formula  space group  system  measured  functional  calculated band gap [eV]
Mg2In4AlZnSn4  I222  -  -  HSE06 hybrid DFT  0.0
Ga$_{3}$In$_{3}$PAs$_{5}$  R3  +1% axial strain in the [0001] direction  -  HSE06 hybrid DFT  0.4
CrCdF$_{6}$  R$\bar{3}$  -  -  HISS  4.6
Nb$_{2}$V$_{9}$  C2/m  pressurized to 12 GPa  -  vdW-DF3-opt2  0.0
CuC$_{4}$P$_{3}$  Ima2  same cell size and shape as AgC$_{4}$P$_{3}$  -  r²SCAN+D3(BJ)  0.0
ZnGeN$_{2}$  R3m  -  ZnGeN2 (Pna21): band gap 3.2 eV (powder, diffuse reflectance at room temperature)  HSE06 hybrid DFT  0.5
C$_{6}$I$_{6}$  P2$_{1}$/c  biaxial ε$_{∥}$ = -2.25%, (001) plane  -  HSE06+D3  2.0
RhFe$_{3}$Hf$_{4}$  P4/mmm  -  -  PBEsol+SOC  0.0